Calculated properties

## TiVWB6 in P-6m2
DFT-r2SCAN results
calculated E_g: 0.00 eV

## Mg3Al2SnTe8 in P-4
DFT-HSE06 results
calculated E_g: 1.35 eV

## coesite (SiO2) in C2/c
DFT-HSE06 results
calculated E_g: 7.71 eV
measured: SiO2 (quartz, P3121): band gap = 9.0 eV (approximate)

## c-BN
DD-r2SCANH results
calculated E_g: 6.70 eV
measured: band gap = 6.5 eV (cubic, 300 K)

## BeB12N2 in R-3m
DD-r2SCANH results
calculated E_g: 4.04 eV

## MgIn2SnN4 in Pmn21
DFT-HSE06 results
calculated E_g: 1.51 eV

## B2F4 in P21/c
DD-r2SCANH results
calculated E_g: 10.68 eV

## Nb2N in P-3m1, no spin
DFT-r2SCAN results
calculated E_g: 0.00 eV
measured: Nb2N (phase not stated): band gap = 0 eV (a metal, no gap)

## NaSr2CuTi2Ta2O12 in P42/n
DFT-HSE06 results
calculated E_g: 1.23 eV

## SrCuSF in P4/nmm
DFT-HSE06 results
calculated E_g: 2.88 eV
measured: band gap = 3.1 eV

## AlWO4 in C2/m
DFT-HSE06 results
calculated E_g: 2.34 eV

## NaSi2N3 in P31
DFT-r2SCAN results
calculated E_g: 3.64 eV

## BeZn2P2 in P42/nmc
an optimally tuned hybrid with spin-orbit coupling results
calculated E_g: 1.60 eV

## BeGa5SiBAs8 in P-42m
G0W0 with spin-orbit coupling results
calculated E_g: 1.24 eV

## Ta4C2N in P63/mmc
r2SCAN+rVV10 results
calculated E_g: 0.00 eV

## Na4Mg3CdZn4Al4S16 in I-4
DD-r2SCANH with spin-orbit coupling results
calculated E_g: 4.73 eV

## Ba3TiO5 in I4/mcm
DFT-HSE06 results
calculated E_g: 4.17 eV

## ScZr2Ti2Os5 in P4/mmm
DFT-r2SCAN results
calculated E_g: 0.00 eV

## V2SiO4 in Imma
DFT-HSE06 results
calculated E_g: 2.89 eV

## MgHg2ZnS4 in Pmn21
DFT-r2SCAN results
calculated E_g: 1.31 eV

## HgCdS2 in I-42d
DFT-HSE06 results
calculated E_g: 1.25 eV

## BeZnGa4SnGeP8 in P-421m
G0W0 with spin-orbit coupling results
calculated E_g: 1.84 eV

## Ca2SnN in Cmcm
DFT-r2SCAN results
calculated E_g: 0.00 eV

## CuBeAlSi2S7 in P31
DD-r2SCANH with spin-orbit coupling results
calculated E_g: 3.59 eV

## zinc-blende GaP in F-43m
G0W0 with spin-orbit coupling results
calculated E_g: 2.39 eV
measured: band gap = 2.35 eV

## Al2Si8C9O in Cm
DFT-HSE06 results
calculated E_g: 3.10 eV

## chalcopyrite BeGeAs2
G0W0 with spin-orbit coupling results
calculated E_g: 1.43 eV

## Bi2Mg4O9 in P-3c1
G0W0 with spin-orbit coupling results
calculated E_g: 3.36 eV

## PbZn8Sn3O16 in P2
DFT-r2SCAN results
calculated E_g: 1.56 eV

## Mg7Zn8In5N5S15 in Pmc21
DFT-HSE06 results
calculated E_g: 1.41 eV

## Na2FeAlO4 in Pc
r2SCAN+U results
calculated E_g: 3.68 eV

## TeO3 in Im-3
r2SCAN+rVV10 results
calculated E_g: 1.85 eV
measured: TeO3 (R-3c): band gap = 3.1 eV (reanalysis of a published diffuse reflectance spectrum)